With r2SCAN+rVV10, we obtain for Ba₂PCl [#166] a volume of 35 Å³ per atom. In the lab, Ba2PCl (R-3m) shows a volume of 35.15 Å³/atom (diffraction).